At the HSE06 level, K2WO4 [C2/m] shows a formation energy of -2.2 eV per atom. Measurements on it find a formation enthalpy of -1510.3 kJ/mol, or -2.2362 eV/atom.
At the PET-OMat (a learned potential that was trained on PBE), at its own relaxed structure and not DFT's level, NbNi3 [Pmmn] shows a formation energy of -0.3 eV per atom. In the lab, it shows a formation enthalpy of -127.2 kJ/mol (powder, calorimetry).
According to r2SCAN0, monoclinic ZrCl₄ [P2/c] has a computed band gap of 6.0 eV.
According to evGW0, triclinic AgPd(IO₃)₃ [P1̄] (structure relaxed at the r²SCAN level) has a computed least direct gap of 4.00 eV.